Ag₂In₂S₃Te (C2), P_S center (site 2 of 2), 1 out of 12 by HSE06 hybrid DFT -> computed widest gap in the density of states around E_F 0.754 eV, computed energy gap between occupied and unoccupied states 0.754 eV, total spin moment per cell 1 μ_B, largest local magnetic moment (spin contribution) 0.350 μ_B
Mo₂O₉Zn₃ (P2₁/m), Pb_Mo center (site 2 of 2), 1 out of 4 by DFT (PBEsol) (remark: doubtful: the moment doesn't fit the electron count, so bands are partly filled on this k-mesh) -> computed widest gap in the density of states around E_F 1.778 eV, computed energy gap between occupied and unoccupied states 0.000 eV
Ba7F12Cl2 (P-6), Te substituting for Cl (18-fold site), 1 in 4 by HSE06 hybrid DFT -> computed widest gap in the density of states around E_F 3.979 eV, computed energy gap between occupied and unoccupied states 1.190 eV, total spin moment per cell 1 μ_B, largest local magnetic moment (spin contribution) 0.750 μ_B
Ga₂SSi (I4̄2d) by PBEsol+D3 -> computed widest gap in the density of states around E_F 1.351 eV, computed energy gap between occupied and unoccupied states 1.351 eV
α-BiClO₃Se by HSE06 hybrid DFT -> computed widest gap in the density of states around E_F 4.870 eV, computed energy gap between occupied and unoccupied states 4.870 eV
Mo₃Se₄ (R3̄), Te_Se center (3-fold site), 1 out of 16 by mTASK -> computed widest gap in the density of states around E_F 1.400 eV, computed energy gap between occupied and unoccupied states 0.031 eV; vs expt.: undoped Mo3Se4 (Chevrel phase, R-3): band gap 0 eV (a metal, no gap)
Al₃Ga₅P₈ (Pmm2), Pᵢ⁰ center, supercell of 32 atoms by HSE06 hybrid DFT -> computed widest gap in the density of states around E_F 0.748 eV, computed energy gap between occupied and unoccupied states 0.000 eV
O₄Sr₂Zr (Pbam), P_O center (5-fold site), 1 out of 16 by HSE06 hybrid DFT -> computed widest gap in the density of states around E_F 1.537 eV, computed energy gap between occupied and unoccupied states 1.537 eV, total spin moment per cell 1 μ_B, largest local magnetic moment (spin contribution) 0.555 μ_B
HfS₆Sn₂, In_Sn center in a sheet, 1 out of 8 by r2SCAN meta-GGA -> computed widest gap in the density of states around E_F 1.331 eV, computed energy gap between occupied and unoccupied states 0.000 eV
Bi₃BrO₄ (P4/mmm), Ge_Bi center (8-fold site), 1 out of 12 by HSE06 hybrid DFT (remark: doubtful) -> computed widest gap in the density of states around E_F 1.126 eV
YCuOSe (P4/nmm) by SCAN0 -> computed widest gap in the density of states around E_F 3.467 eV, computed energy gap between occupied and unoccupied states 3.467 eV; vs expt.: band gap 2.58 eV (tetragonal layered LaCuOS-type, powder, diffuse reflectance)
Fr2AgInCl6 (Fm-3m), Pb substituting for In, 1 in 4 by DFT (PBEsol) -> computed widest gap in the density of states around E_F 1.772 eV, computed energy gap between occupied and unoccupied states 0.000 eV
Cs₃I₆La (P4₂/m), Se_I center (5-fold site), 1 out of 24 by HISS (remark: doubtful) -> computed widest gap in the density of states around E_F 2.370 eV
BaHIO (Pnma), Ca_Ba center, 1 out of 8 by r²SCAN+D3(BJ)-ATM -> computed widest gap in the density of states around E_F 4.661 eV, computed energy gap between occupied and unoccupied states 4.661 eV
Al4B3As7 (Imm2), Zn substituting for B (site 2 of 2), 1 in 6 by r2SCAN meta-GGA -> computed widest gap in the density of states around E_F 0.907 eV, computed energy gap between occupied and unoccupied states 0.000 eV
Mo₃S₉SeW₂, N_S center (site 8 of 9) in a sheet, 11.1% N doping by HSE06 hybrid DFT -> computed widest gap in the density of states around E_F 0.405 eV, computed energy gap between occupied and unoccupied states 0.000 eV
ZnAl2O4 spinel (Fd-3m) by HLE16 -> computed widest gap in the density of states around E_F 5.652 eV, computed energy gap between occupied and unoccupied states 5.652 eV
CuS₂Y (P2₁2₁2₁), P_S center (site 1 of 2), 1 out of 16 by HSE06 hybrid DFT -> computed widest gap in the density of states around E_F 1.623 eV, computed energy gap between occupied and unoccupied states 0.000 eV
Ba3In2O5Se (P4/mmm), neutral Ba interstitial, 33-atom cell by DFT (PBEsol) -> computed widest gap in the density of states around E_F 0.892 eV, computed energy gap between occupied and unoccupied states 0.102 eV
Al₅GaP₆ (P4̄m2) by DD-RSH-CAM -> computed widest gap in the density of states around E_F 2.391 eV, computed energy gap between occupied and unoccupied states 2.391 eV
cotunnite-type calcium fluoride, Ba_Ca center, 1 out of 8 by r2SCAN meta-GGA -> computed widest gap in the density of states around E_F 8.284 eV, computed energy gap between occupied and unoccupied states 8.284 eV; vs expt.: undoped CaF2 (Fm-3m): band gap 12.0 eV (approximate value)
calcium titanate (CaTiO₃) (Imma), V_O⁰ center (3-fold site), supercell of 40 atoms by HSE06 hybrid DFT (remark: doubtful: the moment doesn't fit the electron count, so bands are partly filled on this k-mesh) -> computed widest gap in the density of states around E_F 2.878 eV, computed energy gap between occupied and unoccupied states 0.000 eV, total spin moment per cell 1 μ_B, largest local magnetic moment (spin contribution) 0.084 μ_B; vs expt.: undoped CaTiO3 (Pnma): band gap 3.6 eV (approximate)
Cd5ZnSe4Te2 (Cm) by r2SCAN meta-GGA -> computed widest gap in the density of states around E_F 0.926 eV, computed energy gap between occupied and unoccupied states 0.926 eV
Cs₄SSe (R3̄m) by HSE06 hybrid DFT -> computed widest gap in the density of states around E_F 2.734 eV, computed energy gap between occupied and unoccupied states 2.734 eV
Gd₂O₄Sr (Fd3̄m), V_O⁰ center, supercell of 28 atoms by HISS -> computed widest gap in the density of states around E_F 3.704 eV, computed energy gap between occupied and unoccupied states 1.530 eV, total spin moment per cell 56 μ_B, largest local magnetic moment (spin contribution) 6.931 μ_B
AcMgO₆Re (P312) by r²SCANh -> computed widest gap in the density of states around E_F 2.973 eV, computed energy gap between occupied and unoccupied states 2.973 eV
AgPRb₂S₄ (P1̄) by HSE06 hybrid DFT -> computed widest gap in the density of states around E_F 3.461 eV, computed energy gap between occupied and unoccupied states 3.461 eV; vs expt.: band gap 2.6 eV (298 K, diffuse reflectance)
CdSTe₂Zn₂ (P3m1), Te_S⁰ center, supercell of 24 atoms by HSE06 hybrid DFT -> computed widest gap in the density of states around E_F 1.805 eV, computed energy gap between occupied and unoccupied states 1.805 eV
CdMgO₆Zn₄ (Pm), V_O⁰ center (site 6 of 6), supercell of 24 atoms by r2SCAN meta-GGA -> computed widest gap in the density of states around E_F 1.597 eV, computed energy gap between occupied and unoccupied states 1.597 eV
F₅Li₂MoO (Cm), Fᵢ⁰ center, supercell of 27 atoms by r2SCAN meta-GGA -> computed widest gap in the density of states around E_F 2.876 eV, computed energy gap between occupied and unoccupied states 1.210 eV
alpha-cristobalite germanium dioxide (P4₁2₁2), Sn_Ge center, 1 out of 8 by HSE06 hybrid DFT -> computed widest gap in the density of states around E_F 5.064 eV, computed energy gap between occupied and unoccupied states 5.064 eV; vs expt.: undoped GeO2 (rutile, P42/mnm): band gap 4.68 eV
BaCa₂H₁₄Ti₂ (I4/mmm), V_H⁰ center (2-fold site), supercell of 38 atoms by DD-PBE0 -> computed widest gap in the density of states around E_F 1.825 eV, computed energy gap between occupied and unoccupied states 1.825 eV, total spin moment per cell 1 μ_B, largest local magnetic moment (spin contribution) 0.507 μ_B